Calculations on NiAs-type magnesium telluride (+2% isotropic strain within the (10-10) plane) with BLYP yield a calculated electronic band gap of 0.85 eV. When unstrained MgTe (phase not stated) is measured, the band gap is 3.49 eV.

With DFT-LDA, we obtain for Ag3CdNiSe4 (space group P-43m) (+1% uniaxial strain along [001]) a calculated electronic band gap of 0.00 eV.

Calculations on InGaAl2N4 (indium gallium aluminum nitride) (space group P-42m) ([100] axis strained uniaxially by -2%) with HSE06@PBE yield a calculated electronic band gap of 2.89 eV.

With HSEsol, we obtain for ordered Si0.5Sn0.5 (space group Imm2) (+2.4% equibiaxial strain in (001), other strain components zero) a calculated electronic band gap of 0.19 eV.

Calculations on ordered Sn0.6Si0.4 (space group Cm) (-3% isotropic strain within the (001) plane) with B3LYP yield a calculated electronic band gap of 0.73 eV.

With PW91, we obtain for intermetallic Mo3Fe3Sn2 (space group R-3m) a calculated electronic band gap of 0.00 eV.

With DFT (PBE), we obtain for cubic perovskite PbSnO3 (space group Pm-3m) a calculated electronic band gap of 1.04 eV. Experiment gives PbSnO3 (Fd-3m) a band gap of 2.8 eV (powder, UV-vis diffuse reflectance).

Calculations on Bi2DyO4Br (space group P4/mmm) with rSCAN yield a calculated electronic band gap of 0.88 eV.

With HSE06@PBE, we obtain for ZnCdSn2O6 (zinc cadmium tin oxide) (space group R3) ([0001] axis strained uniaxially by +1.2%) a calculated electronic band gap of 2.67 eV.

Calculations on magnesium metagermanate (space group P4mm) (under 1 GPa) with GW (G₀W₀@LDA) yield a calculated electronic band gap of 3.62 eV. In the lab, MgGeO3 (Pbca) at ambient pressure shows an optical gap of 5.68 eV (polycrystal, 295 K, diffuse reflectance).

Calculations on ordered Sn0.5Si0.5O2 (space group Cmmm) (constrained to the GeSiO4 lattice) with DFT (PBEsol) yield a calculated electronic band gap of 3.90 eV.

Calculations on ZrHf2Se3Te3 (space group P3m1) (-0.5% isotropic strain within the (0001) plane) with r2SCAN+rVV10 yield a calculated electronic band gap of 0.00 eV.

With DFT (PBEsol), we obtain for Ta3W3N4 (space group P4mm) (+2.25% uniaxial strain along [001], other dimensions held) a calculated electronic band gap of 0.00 eV.

With SCAN, we obtain for MoReS2Te2 (space group P3m1) (+1.6% isotropic strain within the (0001) plane) a calculated electronic band gap of 0.00 eV.

With HSE06@PBE, we obtain for cubic hafnium dioxide a calculated electronic band gap of 5.64 eV. Experiment gives HfO2 (phase not stated) a band gap of 6.0 eV (gate oxide).

With B3LYP, we obtain for LaGe2TaO8 (space group I-4m2) a calculated electronic band gap of 4.93 eV.

With DFT (PBEsol), we obtain for scandium(III) oxide (space group R-3c) (-3% strain along [1-100], no Poisson relaxation) a calculated electronic band gap of 4.25 eV. In the lab, unstrained Sc2O3 (bixbyite, Ia-3) shows a band gap of 6.3 eV.

With DFT (PBE), we obtain for an isolated sheet of As4Se4BrClI2 (uniaxial Δa/a0 = +2.25%, with a the shortest lattice vector) (remark: doubtful: the k-points may have missed a band edge, or a crossing of bands) a calculated electronic band gap of 1.22 eV.

With HSE06@PBE, we obtain for WSeTe (space group P-3m1) (+2% isotropic strain within the (0001) plane) a calculated electronic band gap of 0.99 eV.

Calculations on strontium acetylide-II (space group C2/c) ([001] axis strained uniaxially by -2%) with rSCAN yield a calculated electronic band gap of 2.61 eV.

Calculations on α-germanium(II) sulfide (+2% strain along [001], no Poisson relaxation) with GW (G₀W₀@PBE) yield a calculated electronic band gap of 1.58 eV. When unstrained GeS (Pnma) is measured, the band gap is 1.77 eV (298 K).

With mBJ, we obtain for Ca4KAsO3 (space group P-6m2) (-3% isotropic strain within the (10-10) plane) a calculated electronic band gap of 3.08 eV.

Calculations on ordered AlP0.5As0.5 (space group P-4m2) with PBE0 yield a calculated electronic band gap of 2.63 eV.

With PW91, we obtain for Nb2Zr4CN5 (space group P-3m1) a calculated electronic band gap of 0.00 eV.